* SiCO4 [P2, monoclinic], ε_biax = +4.5% in the (001) plane: DFT (PBE) calculated smallest direct gap 6.007 eV
* SnGeO2 [P4/nmm], +0.75% biaxial strain in the (001) plane: HSE06@PBE calculated smallest direct gap 2.637 eV
* SrSnS3 [R3m], at 3 GPa: GW (G0W0 from PBEsol) calculated smallest direct gap 0.884 eV
* BiSbI6, nanosheet, under an in-plane biaxial strain of +0.8%: HSE06 hybrid DFT calculated smallest direct gap 3.083 eV
* Sn3Ge3N8 [P-6, hexagonal]: HSE06@PBE calculated smallest direct gap 2.013 eV
* CSn3O8 [R3m, rhombohedral]: PBE0@PBE calculated smallest direct gap 2.909 eV
* Sc3AlN4 [C2/m, monoclinic], -2.4% (001) biaxial strain, out-of-plane dimension fixed: DFT (PBEsol) (remark: doubtful: the gap is so narrow that the bands may be crossed or inverted) calculated smallest direct gap 1.338 eV
* SnNF [F-43m, cubic]: GW (G0W0 from LDA) calculated smallest direct gap 1.037 eV
* WMoS4 [P-3m1, trigonal], ε_biax = +0.5% in the (0001) plane: GFN1-xTB (tight binding) (remark: doubtful: it relaxed to a cell whose proportions differ from the given one's by over 8%) calculated smallest direct gap 0.931 eV [measured: unstrained WMoS4 (alloy, P63/mmc): smallest direct gap 1.92 eV (80 K, reflectance)]
* In2AlP2As [P3m1, trigonal], ε_biax = -1.5% in the (0001) plane: AM05 calculated smallest direct gap 0.804 eV
* TiGeSi2O8 [P3m1, trigonal], at 15 GPa: DFT (PBEsol) calculated smallest direct gap 4.756 eV
* Hf3SnO8 [P-4m2, tetragonal], at 12 GPa: RPBE calculated smallest direct gap 2.830 eV